Simulation summary

Calculations on NbSi3C2Ge2 [Amm2] (at 2.5 GPa) with PET-MAD-S 1.6 (machine-learned potential) (remark: doubtful: it relaxed to a cell whose proportions differ from the given one's by over 8%) yield a cell volume per atom of 15.4 Å^3/atom.

Calculations on CaH2GeO4 [I-42d] with r2SCAN meta-GGA yield a cell volume per atom of 10.2 Å^3/atom.

Calculations on B2 AlNi (-1% uniaxial strain along [111]) with DFT (PBEsol) yield a cell volume per atom of 11.7 Å^3/atom. Measurements on unstrained AlNi (Pm-3m) find a volume of 11.96 Å³/atom (diffraction).

With DFT (PBEsol), we obtain for GeBi2S2Te2 [Cm] a cell volume per atom of 29.5 Å^3/atom.

With r2SCAN meta-GGA, we obtain for Nb2CSi [R-3m] (at 5 GPa) a cell volume per atom of 13.8 Å^3/atom.

Calculations on Cd3S2Se [P3m1] (-3% biaxial strain in the (0001) plane) with DFT (PBE) yield a cell volume per atom of 26.3 Å^3/atom.

Calculations on fluorite CaF2 with PET-OMat-S (machine-learned potential) yield a cell volume per atom of 14.0 Å^3/atom. Experimentally, it has a volume of 13.58 Å³/atom (diffraction).

With DFT (PBE), we obtain for Co2PdMn [P4mm] a cell volume per atom of 12.7 Å^3/atom.

Calculations on CuIn2SnO6 [P-6m2] (+1% biaxial strain in the (0001) plane) with DFT (PBEsol) yield a cell volume per atom of 12.6 Å^3/atom.

With rev-vdW-DF2, we obtain for SiBr4 [P2_1/c] a cell volume per atom of 32.7 Å^3/atom. When SiBr4 (P21/c) is measured, the volume is 33.91 Å³/atom (147 K, diffraction).

With SevenNet-l3i5 (machine-learned potential), we obtain for Th3Si2 [P4/mbm] a cell volume per atom of 25.6 Å^3/atom. As measured, it has a volume of 25.50 Å³/atom (diffraction).

With DFT (PBEsol), we obtain for MnCdS2 [R3m] (remark: not the ground state) a cell volume per atom of 22.9 Å^3/atom.

Calculations on ZnCdTe2 [R3m] with PET-OMAD-S+D3(BJ) (machine-learned potential) yield a cell volume per atom of 29.9 Å^3/atom.

Calculations on AuAgSn2 [P3m1] with r2SCAN meta-GGA yield a cell volume per atom of 23.1 Å^3/atom.

Calculations on Ba2TiSi2O8 [P4bm] with MACE-MPA-0 (machine-learned potential) yield a cell volume per atom of 15.3 Å^3/atom. Experimentally, it has a volume of 14.54 Å³/atom (diffraction).

With MACE-MPA-0 (machine-learned potential), we obtain for AlCuAgPt [Pmmm] (+1% uniaxial strain along [010]) a cell volume per atom of 14.6 Å^3/atom.

Calculations on ZrSi5N8 [Pm] with DFT-LDA yield a cell volume per atom of 11.3 Å^3/atom.

With MACE-MPA-0 (machine-learned potential), we obtain for B20 MnSi [P2_13] (+2.4% uniaxial strain along [110]) a cell volume per atom of 11.9 Å^3/atom. Experiment gives unstrained MnSi (P213) a volume of 11.82 Å³/atom (diffraction).

Calculations on MoTaCSi [R3m] (+1.6% biaxial strain in the (0001) plane) with DFT (PBEsol) yield a cell volume per atom of 13.5 Å^3/atom.

Calculations on TiSiO4 [F-43m] with BLYP yield a cell volume per atom of 21.3 Å^3/atom.

With PW91, we obtain for rock-salt NbC [Fm-3m] a cell volume per atom of 11.2 Å^3/atom. In experiments on it, the volume is 11.16 Å³/atom (diffraction).

Calculations on tetragonal TiBaO3 (+1% biaxial strain in the (110) plane) with MACE-MPA-0+D3(BJ) (machine-learned potential) yield a cell volume per atom of 13.2 Å^3/atom. Experimentally, unstrained TiBaO3 (P4mm) has a volume of 12.85 Å³/atom (diffraction).

Calculations on In6PAs4Sb [R3] (-1% uniaxial strain along [1-100]) with MACE-MPA-0 (machine-learned potential) yield a cell volume per atom of 29.9 Å^3/atom.

Calculations on Al2PSb [P3m1] with r2SCAN meta-GGA yield a cell volume per atom of 24.7 Å^3/atom.